First-principles data

Calculations on GaN in R-3m with HSE06@PBE yield a calculated smallest direct gap of 1.909 eV. In the lab, GaN (wurtzite, P63mc) shows a band gap of 3.4 eV (at Γ).
With rev-vdW-DF2, we obtain for In substituting for Mo in TaMoSe2Te2 in P3m1 (1 in 4) a density of states within about 0.4 eV of the Fermi level of 0.684 states/eV per atom.
With RPBE, we obtain for scandium indium nitride (Sc₅InN₆) in C2/m a hole mass (harmonic mean over directions) of 0.478 m_e.
With DFT (PBEsol), we obtain for the (11-20) surface of Nb3VC2 in P3m1 (9.3 Å film) (remark: doubtful: it includes the strain energy of another functional's geometry) a surface energy of 3.18 J/m2.
Calculations on substitutional Cl on the O site (site 3 of 4) in magnesium zinc oxide (MgZn₂O₃) in R3 (16.7% Cl substitution) with r2SCAN meta-GGA yield a calculated widest gap near the Fermi level of 2.033 eV and a calculated gap between filled and empty levels of 0.000 eV. Measurements on MgZn2O3 (alloy, P63mc) find a band gap of 3.99 eV (film, optical transmission).
Calculations on the (112̄0) facet of CuPt-ordered Ga₀.₅Al₀.₅As (6.1-Å-thick slab) with WC (remark: doubtful: it includes the strain energy of another functional's geometry) yield a surface energy of 0.82 J/m2.
Calculations on the (100) facet of niobium boride (Nb₃B₂) in P4/mbm (9.3-Å-thick slab) with DFT (PBEsol) yield a density of states within about 0.2 eV of the Fermi level of 0.545 states/eV per atom.
With DFT (PBEsol), we obtain for the (112̄0) facet of FeMo₂ intermetallic in P3̄m1 (8.7-Å-thick slab) a work function of 4.76 eV.
With DFT (PBE), we obtain for the (001) surface of Au4Ag in Immm (7.4 Å film) a surface energy of 0.89 J/m2.
With PBEsol+D3, we obtain for Mg2CdZnO4 in P3m1 a mean electron effective mass of 0.23 m_e.
With DFT (PBEsol), we obtain for the (11-20) surface of CdGa4As4S in R3m (8.0 Å film) an ionization energy of 5.16 eV.
Calculations on substitutional Si on the Al site in AlGaCO in P3m1 (on 1 of 9 sublattice sites) with AM05 yield a density of states within about 0.4 eV of the Fermi level of 0.086 states/eV per atom.
Calculations on substitutional Ge on the Bi site in tetragonal BiOI in P4/nmm (on 1 of 8 sublattice sites) with DFT-LDA yield a calculated widest gap near the Fermi level of 0.792 eV and a calculated gap between filled and empty levels of 0.151 eV. Experiment gives undoped BiOI (P4/nmm) a band gap of 1.89 eV (298 K, indirect, optical absorption).
Calculations on the (112̄0) facet of Ga₂CO in R3m (8.2-Å-thick slab) with r2SCAN meta-GGA yield an electron affinity of 4.51 eV.
With DFT (PBE), we obtain for a neutral Si-site vacancy in tantalum titanium silicide (TaTiSi₂) in Cmmm (32 atoms/cell) a density of states within about 0.4 eV of the Fermi level of 0.630 states/eV per atom.
Calculations on the (110) surface of CoNiSi in F-43m (9.5 Å film) with DFT (PBEsol) yield a work function of 4.51 eV.